DFT results

Within HSE06 hybrid DFT, a 2D sheet of Ge$_2$Sc$_2$S$_5$ is found to have a calculated direct gap E$_g$,dir of 1.446 eV.

ordered Sn$_{0.5}$Ge$_{0.5}$O$_2$ (Cmmm) was studied in GW (G0W0@PBE), where its calculated direct gap E$_g$,dir equals 1.929 eV.

Within GW (G0W0@PBE), SrCl2 (Pnnm) is found to have a calculated direct gap E$_g$,dir of 8.003 eV. Measurements on SrCl2 (Fm-3m) find a band gap of 7.5 eV.

Within rSCAN, In2GaAlO6 (P-6m2) (+1% biaxial strain in the (0001) plane, other dimensions held) is found to have a calculated direct gap E$_g$,dir of 2.297 eV.

Within HSE06@PBE, ordered Zr$_{0.75}$Hf$_{0.25}$O$_2$ (P-4m2) (+2.25% (001) biaxial strain) is found to have a calculated direct gap E$_g$,dir of 5.809 eV.

alpha-Si$_3$N$_4$ was studied in DFT-LDA, where its calculated direct gap E$_g$,dir equals 4.583 eV. Experiment gives Si3N4 (P31c) an optical gap of 5.6 eV (powder, diffuse reflectance edge).

tetragonal BaTiO$_3$ (P4mm) (uniaxial [100] strain of +1%, laterally clamped) was studied in GW (G0W0@PBE), where its calculated direct gap E$_g$,dir equals 3.673 eV. Experimentally, unstrained BaTiO3 (tetragonal, P4mm) has a smallest direct gap of 3.13 eV (single crystal, 298 K, from k^2 extrapolation, optical absorption edge).

Within HSE06 hybrid DFT, Sr2TiSnO6 (P4/mmm) is found to have a calculated direct gap E$_g$,dir of 3.844 eV.

Within DFT-LDA, ordered PbSe$_{0.75}$Te$_{0.25}$ (P4mm) is found to have a calculated direct gap E$_g$,dir of 0.254 eV.

Within PBE0, ordered Sn$_{0.25}$Ge$_{0.75}$Se (C2/m) (remark: doubtful: the k-points may have missed a band edge, or a crossing of bands) is found to have a calculated direct gap E$_g$,dir of 0.678 eV.

ScNiBi (F-43m) (at the lattice parameters of YNiBi) was studied in HSE06 hybrid DFT, where its calculated direct gap E$_g$,dir equals 0.947 eV and its largest local spin magnetic moment μ$_{spin}$ equals 0.000 μB.

ZnGeN$_2$ (P3m1) was studied in HSEsol, where its calculated direct gap E$_g$,dir equals 0.299 eV. In the lab, ZnGeN2 (Pna21) shows a band gap of 3.2 eV (powder, diffuse reflectance at room temperature).

Within GW (G0W0@LDA), SnBrI (P3m1) is found to have a calculated direct gap E$_g$,dir of 2.802 eV.

Cd2SSe (P3m1) (on the lattice of Hg2SSe) was studied in HSE06 hybrid DFT, where its calculated direct gap E$_g$,dir equals 1.689 eV.

Ca$_2$TiZrO$_6$ (P4/mmm) was studied in DFT (PBEsol), where its calculated direct gap E$_g$,dir equals 2.535 eV.

Within DFT (PBEsol), KLaHfTiO6 (F-43m) (at 12 GPa) is found to have a calculated direct gap E$_g$,dir of 2.484 eV.